- cubic CaFeO3: LDA DOS within ~0.2 eV of E_F 0.243 states/eV per atom, spin polarisation in the vicinity of the Fermi level -34.51 %, maximum spin magnetic moment on a single atom 2.306 Bohr magnetons [measured: CaFeO3 (Pnma): ordered moment 3.5 μB (for Fe, the larger of two Fe moments, in a spiral model, at 15 K, by neutron diffraction, on a powder)]